formula	symmetry	system	measured	method	remark	result
monoclinic Hf2Zr4B3C	No. 5	-	-	r2SCAN	-	lowest optical-branch frequency at the BZ center (negative for an imaginary mode) 85.20 cm⁻¹
trigonal HfTaGaC	No. 164	+0.5% biaxial strain in the (11-20) plane	-	rev-vdW-DF2	-	theoretical band gap 0.00 eV
orthorhombic MgGa2SnN4	No. 25	-	-	PBEsol	-	bulk elastic modulus 150 GPa
tetragonal ZrMo2N	No. 129	-	-	HSE06	-	density of states within about 0.2 eV of the Fermi energy 0.349 states/eV per atom
In3AlP3As	Amm2	-	-	DSH	-	theoretical direct gap Eg,dir 1.794 eV
rhombohedral CdO (cadmium monoxide)	No. 160	-	CdO (rocksalt, Fm-3m): highest zone-centre phonon = 262 cm⁻¹ (infrared measurements)	LDA	without LO-TO splitting	ω_max(Γ) 466 cm⁻¹
cubic ReMo2Mn	No. 216	-	-	r2SCAN	not the ground state; doubtful	mean atomic volume 14.8 Å³ per atom
orthorhombic CuSiO3 (copper(II) metasilicate)	No. 51	+1% biaxial strain in the (001) plane	unstrained CuSiO3 (R-3): volume = 15.50 Å³/atom (diffraction)	SevenNet-0+D3(BJ) (machine-learned potential)	not the ground state	mean atomic volume 11.5 Å³ per atom
orthorhombic Sc3InN4	No. 65	+4.5% biaxial strain in the (001) plane, other dimensions held	-	HSE06	-	theoretical direct gap Eg,dir 1.730 eV
cubic YZrF6	No. 225	-	-	OFR2	-	density of states within about 0.2 eV of the Fermi energy 0.960 states/eV per atom
orthorhombic FePb	No. 65	-	-	PET-OMat-S (machine-learned potential)	-	mean atomic volume 20.2 Å³ per atom
InGa3PSb3	Cm	-	-	optB86b-vdW	-	density of states within about 0.2 eV of the Fermi energy 0.416 states/eV per atom
Ni2AuCu	Cmmm	-	-	PBEsol	-	mean ρ0 × λ over crystal directions 7.378 10⁻¹⁶ Ω m²; VRH Poisson's ratio 0.344; vL (polycrystal) 4.766 km/s; polycrystalline shear wave velocity 2.326 km/s; θD from the mean sound velocity 336.4 K
rhombohedral In2Al5Sb4As3	No. 160	at 1 GPa	-	HSE06	-	theoretical band gap 1.12 eV
hexagonal Hf3N	No. 182	-	-	HSE06	-	C33 323.9 GPa; C44 89.13 GPa; VRH Poisson's ratio 0.267; vL (polycrystal) 4.671 km/s; polycrystalline shear wave velocity 2.632 km/s; θD from the mean sound velocity 335.9 K
rhombohedral In3GaAsSb3	No. 160	-	-	MACE-MPA-0 (machine-learned potential)	without LO-TO splitting	ω_max(Γ) 197 cm⁻¹
L12 LaSn3	Pm-3m	-	band gap = 0 eV (a metal, no gap)	HSE06	-	theoretical band gap 0.00 eV
tetragonal MnNiAl	No. 129	-	-	PBEsol	-	density of states within about 0.2 eV of the Fermi energy 0.852 states/eV per atom; Voigt–Reuss–Hill shear modulus 103.3 GPa; isotropic Young's modulus in the Voigt–Reuss–Hill (VRH) scheme 265.1 GPa; C11 312.8 GPa; C12 133.7 GPa; C13 173.3 GPa
monoclinic SrZnCdGeSi	No. 5	-	-	HSE06	doubtful: the cell and its end members may not have kept one structure	mixing enthalpy with respect to I4mm SrZn2GeSi and I4mm SrCd2GeSi 23.33 meV atom⁻¹
tetragonal ZrRh2Ni	No. 123	-	-	GAM	without LO-TO splitting	ω_max(Γ) 236 cm⁻¹
tetragonal TiSiC2	No. 115	-2% uniaxial strain along [001]	-	MACE-MPA-0 (machine-learned potential)	-	lowest optical-branch frequency at the BZ center (negative for an imaginary mode) 124.7 cm⁻¹
rhombohedral Ba2SSe	No. 160	on the lattice of Sr2SSe	-	PBEsol+D3	-	theoretical direct gap Eg,dir 1.911 eV
hexagonal CsLiTe	No. 187	-	-	PET-OMAD-S (machine-learned potential)	-	ΔHf -1.02 eV atom⁻¹
hexagonal Al2NiSi	No. 194	-	-	HSE06	-	theoretical band gap 0.00 eV